Hg$_2$TlF in Pmmn by r²SCAN+rVV10 -> volume 24.8 Å^3/atom
MnInGaO$_4$ in Imma by r²SCAN+U -> volume 11.8 Å^3/atom
Sc$_2$Mg$_3$Zn$_3$ in Pm by r2SCAN -> volume 18.9 Å^3/atom
Pd14AgSn in P4/mmm by r2SCAN -> volume 15.3 Å^3/atom
PtSbAs in P2$_1$/c by r2SCAN -> volume 21.2 Å^3/atom
C$_3$H$_9$F$_6$N$_3$O$_2$V$_2$ in P222$_1$ by r²SCAN+U+rVV10 -> volume 9.8 Å^3/atom [lab value: volume 10.21 Å³/atom (93 K, diffraction)]
Ni3Pt2 in I4/mmm by r2SCAN -> volume 12.6 Å^3/atom
K3Y3PuS8 in R-3m by r²SCAN+rVV10 -> volume 27.2 Å^3/atom
α-ZnLi₂GeS₄ by r2SCAN -> volume 20.0 Å^3/atom [lab value: volume 19.90 Å³/atom (296 K, diffraction)]
FrRbI2 in R-3m by r²SCAN+rVV10 -> volume 53.9 Å^3/atom
Li$_3$MnSiO$_4$(CO$_3$) in P2$_1$/m by r²SCAN+U -> volume 10.0 Å^3/atom
NaCaVCl$_6$ in P$\bar{3}$1c by r²SCAN+U+rVV10 -> volume 24.5 Å^3/atom